First-principles data

Formula; Symmetry; System; Functional; Result; expt.
Pt7Al; Fm-3m; uniaxial ε_[111] = +3%, ε_⊥ = 0; hybrid DFT (HSE06); calculated VBM–CBM gap 0.00 eV; -
MnBAsO; Pmc2_1; under an applied pressure of 3 GPa; PBEsol+DMFT; "largest persistent d-electron local moment in the paramagnet 4.037 Bohr magnetons; highest instantaneous on-site magnetic moment of the d electrons 4.140 Bohr magnetons"; -
Se; C2/c; +1% biaxial strain in the (001) plane; LC-ωPBE; calculated VBM–CBM gap 6.74 eV; unstrained Se (grey (trigonal), P3121): band gap 1.8 eV
Ga5N2As3; R3m; at the lattice parameters of Ga5N2P3; DFT (r2SCAN); "⟨d_NN⟩ 2.126 angstrom; mean bond length between the As site and its 4 nearest neighbours 2.311 angstrom"; -
PtAu4Zn4; I4/mmm; -; DFT (r2SCAN); "calculated density 14.63 g/cc; ⟨d_NN⟩ 2.710 angstrom; unit-cell edge length a 8.768 angstrom; c 3.673 angstrom; mean bond length between the Zn site and its 12 nearest neighbours 2.800 angstrom"; -
Ag3CuS2; I4_1/a; -; LAK; calculated VBM–CBM gap 1.63 eV; Ag3CuS2 (I41/amd): optical gap 1.05 eV (at room temperature, by diffuse reflectance, on a powder)
Pd4In; Imma; at the lattice parameters of Au4In; DFT (r2SCAN); DOS within ~0.2 eV of E_F 0.875 states/eV per atom; -
Ag2CdSiTe4; Ama2; -; DFT (r2SCAN); "calculated density 5.657 g/cc; ⟨d_NN⟩ 2.650 angstrom; unit-cell edge length a 9.411 angstrom; lattice constant b 8.916 angstrom; c 12.13 angstrom"; -
Ti5Fe; Cmmm; -; DFT (r2SCAN); "Voigt–Reuss–Hill shear modulus 64.28 GPa; polycrystalline Young's modulus (Hill) 166.3 GPa; Poisson's ratio (Hill) 0.294; longitudinal sound speed in the polycrystalline material 6.497 km s⁻¹; speed of sound (shear waves, polycrystal) 3.511 km s⁻¹; θ_D from elastic constants 466.2 K"; -
SrAgIn; P-62m; -; DFT (LDA); DOS within ~0.2 eV of E_F 0.617 states/eV per atom; -
alpha-CF4; -; -; HSE06+BSE; "binding energy of the first direct exciton 3.401 eV; energy of the first bright exciton 9.605 eV; refractive index at 589 nm including excitonic effects 1.340"; -
Co2Ni3Al3; P4/mmm; -; PET-OMat-S (machine-learned potential); atomic volume 11.7 Å3/atom; -